Computed values

orthorhombic Sc₃SiN (Cmcm) / r2SCAN / cell volume per atom 16.4 Å³ per atom
Ti2Pd4In3 (C2/m) / r2SCAN / cell volume per atom 17.3 Å³ per atom
monoclinic NaLi₂HgF₈ (P2/m) / r2SCAN / cell volume per atom 12.4 Å³ per atom
tetragonal iron cobaltite (P4₁22) / r²SCAN+U / cell volume per atom 10.1 Å³ per atom
rhombohedral InTa₆Cl₁₈ (R-3) / r2SCAN / cell volume per atom 25.0 Å³ per atom
SmVO3 (P21/c) / r²SCAN+U / cell volume per atom 11.6 Å³ per atom [measured: SmVO3 (Pm-3m): volume = 11.77 Å³/atom (diffraction)]
monoclinic CaMn₅O₇ (P2₁/m) / r²SCAN+U / cell volume per atom 11.2 Å³ per atom
tetragonal LaNbSi (P4/nmm) / r2SCAN / cell volume per atom 23.4 Å³ per atom